First-principles data

According to GGA-PBEsol, orthorhombic NiGa intermetallic (Cmcm) has a density of 8.671 g/cm^3, a mean NN distance of 2.374 Å, a cell parameter a of 2.661 Å, a cell length b of 9.279 Å, a lattice constant c of 3.985 Å and an average Ni-site bond length (11 nearest neighbors) of 2.617 Å. According to HSE, Sn5Ge4Si (Imm2) (at 2 GPa) has an average volume per atom of 27.4 Å³/atom. According to HISS, monoclinic Hf2ZrTi3N6 (hafnium zirconium titanium nitride) (C2/m) (remark: doubtful: the cells may differ in a second way, such as a distortion that only some of them made, so their differences needn't come from the stated change) has a density of electronic states g(E) within roughly 0.4 eV on either side of the Fermi level of 0.278 states/eV per atom and a ΔE_mix vs. R-3m HfTiN2 and R-3m ZrTiN2 of -1.404 meV per atom. According to r²SCAN, wurtzite BN (+1% biaxial strain parallel to (11-20)) (remark: without LO-TO splitting) has a highest optical phonon frequency at Γ of 1129 1/cm. In experiments on unstrained BN (hexagonal, P63/mmc), the highest zone-centre phonon is 1370 cm⁻¹ (Lorentz oscillator parameters from literature infrared data). At the r2SCAN+D3(BJ) level, monoclinic ordered InBr2I0.5Cl0.5 (Cm) (using the Sc2Br4ICl cell parameters) (remark: without LO-TO splitting) shows a highest optical phonon frequency at Γ of 242 1/cm. According to r²SCAN, Cd5S2Se2Te (R3m) has an average electron effective mass of 0.10 m_e. According to HISS, tetragonal Au3Li intermetallic (P4/mmm) (remark: without LO-TO splitting) has a highest optical phonon frequency at Γ of 372 1/cm. According to LDA, ScYAl2N4 (P2/m) has an average volume per atom of 10.3 Å³/atom. At the r²SCAN level, chalcopyrite ZnSiN2 (-1% biaxial strain parallel to (001)) shows an E(ε) − E(0) of 1.987 meV per atom and a half-trace of the in-plane stress tensor (compression negative) of -3.040 GPa. At the optB88-vdW level, orthorhombic La3YSb4 (lanthanum yttrium antimonide) (Cmmm) shows a density of electronic states g(E) within roughly 0.2 eV on either side of the Fermi level of 0.120 states/eV per atom. At the BLYP level, tetragonal Zr2Nb2Pd intermetallic (I4/mmm) shows an average volume per atom of 20.1 Å³/atom. According to GGA-PBEsol, orthorhombic Al2BP3 (Imm2) (+1.5% biaxial strain parallel to (001)) has a cell parameter a of 3.638 Å, a cell length b of 11.10 Å, a lattice constant c of 5.184 Å, a density of 2.502 g/cm^3, a mean NN distance of 2.124 Å and a shortest Al nearest-neighbour distance of 2.339 Å. According to r²SCAN, tetragonal ordered Cd0.5Zn0.5Te (I-42d) has an E_form of -0.56 eV atom⁻¹. According to MGGAC, Ti3RhCo2 (P4/mmm) has a density of electronic states g(E) within roughly 0.4 eV on either side of the Fermi level of 0.769 states/eV per atom and a near-E_F spin polarization of 50.42 %. At the r²SCAN level, tetragonal ordered Zr0.5Ti0.5NiGe2 (P4mm) (at 15 GPa) shows a calculated bandgap energy of 0.00 eV. At the HSE level, hexagonal CaAu2Ga3 intermetallic (P6/mmm) shows an E_form of -0.43 eV atom⁻¹. At the HSE level, SiGe (Iba2) shows a density of electronic states g(E) within roughly 0.4 eV on either side of the Fermi level of 0.062 states/eV per atom and a mixing energy relative to Si and Ge in the Ia-3 structure of 18.73 meV per atom. At the GGA-PBEsol level, orthorhombic B4P2AsSb (Amm2) shows a B_0 of 141 GPa. At the HSE level, tetragonal RbKCdS2 (rubidium potassium cadmium sulfide) (I-4m2) shows an E_form of -0.77 eV atom⁻¹. At the LDA level, trigonal CdHg2S3 (cadmium mercury sulfide) (P3m1) shows an average volume per atom of 23.8 Å³/atom. According to LDA, tetragonal SrCdIn2Sn intermetallic (I4mm) has a density of electronic states g(E) within roughly 0.2 eV on either side of the Fermi level of 0.289 states/eV per atom. At the PET-MAD-S 1.6 (machine-learned potential) level, K2HfF4Cl2 (C2/m) shows an E_form of -3.24 eV atom⁻¹. According to r²SCAN, YNi2B2C (I4/mmm) (+1.2% biaxial strain in the (100) plane) has a ρ(300 K) of 40.2 μΩ-cm. Experimentally, unstrained YNi2B2C (I4/mmm) has a resistivity of 36 μΩ cm (single crystal, 300 K). According to GGA-PBEsol, trigonal NbV2SiC4 (P3m1) has a B_0 of 212 GPa.